Computed values

Q: What does r²SCAN+U give for Mn4O7 (R-3, no. 148)?
A: The calculated Eg (direct) is 2.01 eV.

Task: estimate the HSE06 result for PtRb2As2 (Cmcm, no. 63).
Answer: calculated Eg (direct) 1.91 eV

Task: estimate the r²SCAN result for Mn3Cd2O8 (R-3m, no. 166).
Answer: calculated Eg (direct) 1.78 eV

Experiment gives BaO (Fm-3m) a smallest direct gap of 3.98 eV (NaCl type, single crystal, 2 K, direct gap at X point) and a density of 5.992 g/cm³ (cubic, single crystal, 298 K).
Q: What does r²SCANh give for rock-salt BaO (Fm-3m, no. 225)?
A: The calculated Eg (direct) is 3.11 eV, the volumetric mass density is 6.01 g/cc and the formation energy ΔEcp relative to the most competing phases is -520 meV/atom.

Task: estimate the HSE06 result for SnPtBr6Cl2 (P1, no. 1).
Answer: calculated Eg (direct) 2.32 eV

Q: What does r²SCAN+U give for CrMnLi3O5 (C2/m, no. 12)?
A: The calculated Eg (direct) is 1.84 eV.

Task: estimate the HSE06 result for KCs5O2F2 (P1, no. 1).
Answer: calculated Eg (direct) 2.41 eV

Q: What does HSE06 give for Te2SO7 (Pmn21)?
A: The calculated Eg (direct) is 4.40 eV.

In experiments on Sb2SeS2 (alloy, Pnma), the band gap is 1.42 eV (film, optical transmission).
Q: What does HSE06 give for Sb2SeS2 (P21)?
A: The calculated Eg (direct) is 1.86 eV.

Q: What does r²SCAN+U give for Li2WTcO6 (R3)?
A: The calculated Eg (direct) is 1.40 eV.

Q: What does HSE06 give for SnInGeTe (R-3m, no. 166)?
A: The calculated Eg (direct) is 0.52 eV.

Task: estimate the r²SCAN+rVV10 result for ordered Cd0.5Zn0.5Cl2 (C2/m, no. 12).
Answer: calculated Eg (direct) 4.09 eV

Measurements on LuLiF4 (I41/a) find a band gap of 11.0 eV (scheelite) and a density of 6.186 g/cm³ (scheelite, 300 K).
Q: What does r²SCAN0 give for LuLiF4 (I4_1/a, no. 88)?
A: The calculated Eg (direct) is 11.44 eV, the volumetric mass density is 6.31 g/cc and the formation energy ΔEcp relative to the most competing phases is -21 meV/atom.

Task: estimate the HSE06 result for Mo2Nb2O11 (R-3m, no. 166).
Answer: calculated Eg (direct) 3.53 eV

Task: estimate the HSE06 result for AlB3O6 (P2_1, no. 4).
Answer: calculated Eg (direct) 8.58 eV

Q: What does r²SCAN give for NbMnCsSe4 (I-4, no. 82)?
A: The calculated Eg (direct) is 1.57 eV.